{"formula": "argyrodite-type Ag7AsS6", "xc": "r2SCAN0", "volume [Å³/atom]": 20.9, "measured": "volume = 20.52 Å³/atom (diffraction)"}
{"formula": "FeSi2", "sg": "Cmce", "xc": "optB88-vdW", "volume [Å³/atom]": 12.6, "measured": "volume = 12.54 Å³/atom (diffraction)"}
{"formula": "ThSi2-type BaGe2", "sg": "I41/amd", "xc": "MS2", "volume [Å³/atom]": 27.5, "measured": "volume = 27.76 Å³/atom (diffraction)"}
{"formula": "monoclinic AuCl3", "sg": "P21/c", "xc": "revPBE+D3", "volume [Å³/atom]": 25.9, "measured": "volume = 26.81 Å³/atom (diffraction)"}
{"formula": "dolomite (CaMgC2O6)", "xc": "DFT-PBE", "volume [Å³/atom]": 11.0, "measured": "volume = 10.65 Å³/atom (diffraction)"}
{"formula": "PbCl2-type ThS2", "sg": "Pnma", "xc": "r2SCAN+D4", "volume [Å³/atom]": 22.4, "measured": "volume = 22.25 Å³/atom (diffraction)"}
{"formula": "orthorhombic PtGd", "sg": "Pnma", "xc": "rVV10", "volume [Å³/atom]": 23.4, "measured": "volume = 22.25 Å³/atom (diffraction)"}
{"formula": "NdPt2", "sg": "Fd-3m", "xc": "r2SCAN+D4", "volume [Å³/atom]": 19.3, "measured": "volume = 18.98 Å³/atom (diffraction)"}